Calculated properties

Q: What does PET-OMat-S (machine-learned potential) give for orthorhombic ordered Ti₂Al₀.₅Ga₀.₅ (space group Cmmm)?
A: The atomic volume is 17 A^3/atom.

Task: estimate the PET-OMAD-S (machine-learned potential) result for triclinic CGe₄SiSn₄ (space group P1) ((001) in-plane biaxial strain of -0.5%).
Answer: atomic volume 24 A^3/atom

Task: estimate the PBEsol result for NiAgCo3 (space group Cm).
Answer: atomic volume 12 A^3/atom

Task: estimate the PET-OMAD-S (machine-learned potential) result for tetragonal C₄Cr₄Mo₂NbZr (space group I4mm) (at 5 gigapascals).
Answer: atomic volume 11 A^3/atom

Task: estimate the PET-OMAD-S (machine-learned potential) result for tetragonal Au₂CuIn (space group I4̄m2).
Answer: atomic volume 17 A^3/atom

Q: What does PBEsol give for monoclinic Cd₂MgTe₆Zn₃ (space group Cm) ((010) in-plane biaxial strain of -1.5%)?
A: The atomic volume is 30 A^3/atom.

Task: estimate the EAM (force field) result for Co7Ag (space group P-6m2) (-1.2% uniaxial strain along [11-20]).
Answer: atomic volume 12 A^3/atom

Q: What does r2SCAN give for Co5PdNi2 (space group R3m) (at 15 GPa)?
A: The atomic volume is 11 A^3/atom.

Experiment gives P (Cmce) at ambient pressure a volume of 19.03 Å³/atom (293 K, diffraction).
Task: estimate the SCAN+rVV10 result for P (space group R-3m) (at 2 GPa).
Answer: atomic volume 23 A^3/atom

Task: estimate the vdW-DF2 result for tetragonal GaRu₄Sc₂Sn (space group P4/mmm).
Answer: atomic volume 17 A^3/atom

Q: What does PBEsol give for tetragonal CrRaS₂ (space group P4/nmm)?
A: The atomic volume is 24 A^3/atom.

Task: estimate the PBEsol result for cubic FeGa₄Mn₄Ni₄Ru₃ (space group P4̄3m) (uniaxial strain ∥ [111]: +1.5%).
Answer: atomic volume 12 A^3/atom